Computed values

[r²SCAN] cubic tantalum carbide: Drude plasma energy ħω_p averaged over directions = 8.443 eV, orientation-averaged ρλ product = 6.991 10⁻¹⁶ Ω m²; vs lab value: plasma energy = 7.9 eV (fit to optical phase data)
[GGA-PBEsol] Ag2BC2 (space group I4/mmm): Drude plasma energy ħω_p averaged over directions = 4.705 eV, ħω_p,ab = 5.711 eV, intraband plasma frequency ωp (E ∥ c) = 1.081 eV, orientation-averaged ρλ product = 12.30 10⁻¹⁶ Ω m², basal-plane ρλ = 8.335 10⁻¹⁶ Ω m², c-axis resistivity scaling figure of merit (ρ0λ) = 258.8 10⁻¹⁶ Ω m²
[GGA-PBEsol] SrMg2Si2 (space group P-3m1): Drude plasma energy ħω_p averaged over directions = 4.204 eV, ħω_p,ab = 4.347 eV, intraband plasma frequency ωp (E ∥ c) = 3.904 eV, orientation-averaged ρλ product = 12.59 10⁻¹⁶ Ω m², basal-plane ρλ = 11.65 10⁻¹⁶ Ω m², c-axis resistivity scaling figure of merit (ρ0λ) = 15.01 10⁻¹⁶ Ω m²
[DFT-LDA] B2 YRh (space group Pm-3m) (remark: doubtful): Drude plasma energy ħω_p averaged over directions = 4.334 eV
[RPBE] SrCd (space group Pm-3m), +2.25% shear strain between [001] and [110] (remark: doubtful: the differences between the cells may be largely numerical noise or rounding): Drude plasma energy ħω_p averaged over directions = 4.963 eV, orientation-averaged ρλ product = 14.80 10⁻¹⁶ Ω m²
[r²SCAN] RuMg (space group P-6m2): Drude plasma energy ħω_p averaged over directions = 5.575 eV, ħω_p,ab = 5.891 eV, intraband plasma frequency ωp (E ∥ c) = 4.882 eV, orientation-averaged ρλ product = 7.708 10⁻¹⁶ Ω m², basal-plane ρλ = 6.865 10⁻¹⁶ Ω m², c-axis resistivity scaling figure of merit (ρ0λ) = 10.21 10⁻¹⁶ Ω m²
[GGA-PBEsol] ZrTi2C3 (space group I4/mmm) (remark: doubtful): Drude plasma energy ħω_p averaged over directions = 2.886 eV, ħω_p,ab = 2.826 eV
[GGA-PBEsol] MgCuP (space group P63/mmc) (remark: doubtful): Drude plasma energy ħω_p averaged over directions = 2.232 eV, ħω_p,ab = 2.173 eV, intraband plasma frequency ωp (E ∥ c) = 2.345 eV, orientation-averaged ρλ product = 51.20 10⁻¹⁶ Ω m², basal-plane ρλ = 54.27 10⁻¹⁶ Ω m², c-axis resistivity scaling figure of merit (ρ0λ) = 46.01 10⁻¹⁶ Ω m²